We ran r2SCAN on trithorium tetranitride in R-3m and found that its volume is 17.0 Å3/atom. Experimentally, it has a volume of 16.96 Å³/atom (diffraction). When G-phase Ni<sub>16</sub>Mg<sub>6</sub>Si<sub>7</sub> is calculated with r2SCAN+rVV10, the volume is 12.0 Å3/atom. When a (021)-oriented surface of Bi<sub>2</sub>Ag<sub>2</sub>Ca in Cmcm is calculated with r2SCAN, the work function φ is 4.29 eV. We ran r2SCAN on the (31-1) surface of SrCd3O4 in C2/m and found that its surface energy is 0.66 J m⁻². When Cs2GeCl6 in Fm-3m is calculated with G0W0 from r2SCAN, before the exciton, the one-shot GW bandgap before subtracting the exciton binding energy is 5.02 eV. When a (10-12)-oriented surface of InY<sub>4</sub>N<sub>3</sub> in P6<sub>3</sub>/mmc is calculated with r2SCAN+rVV10, the surface energy is 1.61 J m⁻². When NiSnB<sub>2</sub>O<sub>6</sub> in P2/c is calculated with r2SCAN+U, the formation energy is -2.17 eV atom⁻¹. When CaLi<sub>2</sub>O<sub>2</sub> in P-3m1 is calculated with G0W0 from r2SCAN, the computed G0W0 band gap is 7.71 eV. We ran r2SCAN on a (10-17)-oriented surface of GdLaO<sub>2</sub> in R-3m and found that its work function φ is 2.57 eV. When Ga<sub>3</sub>MgAs<sub>3</sub>Te in R3m is calculated with r2SCAN+rVV10, the compression modulus is 61 GPa. When SnTi<sub>3</sub>O<sub>8</sub> in P2 is calculated with the study of doping limits (r2SCAN, against HSE06's band edges), the n-type doping limit below the CBM is 0.06 eV and the E<sub>F</sub> − E<sub>V</sub> at the p-type doping limit is 1.78 eV. When ScDySb in P4/nmm is calculated with r2SCAN+rVV10, the formation energy is -1.02 eV atom⁻¹.